Task: estimate the r2SCAN+D3(BJ)-ATM result for In2Al2N3P (Cm) (+1.5% axial strain in the [001] direction).
Answer: volume 15.1 Å³/atom

Task: estimate the GGA-PBEsol result for ordered In0.4Al0.6N (R3m) (P = 20 GPa) (remark: without LO-TO splitting).
Answer: top zone-centre optical mode 921 1/cm

Q: What does GGA-PBEsol give for Rh4Ni (I4/m) (at 2.5 GPa)?
A: The lowest ω_opt(Γ) (< 0 if imaginary) is 165.6 1/cm.

In experiments on unstrained MoN (P63mc), the band gap is 0 eV (a metal, no gap).
Q: What does HSE give for MoN (P63/mmc) (+0.75% uniaxial strain along [0001])?
A: The calculated band gap is 0.00 eV.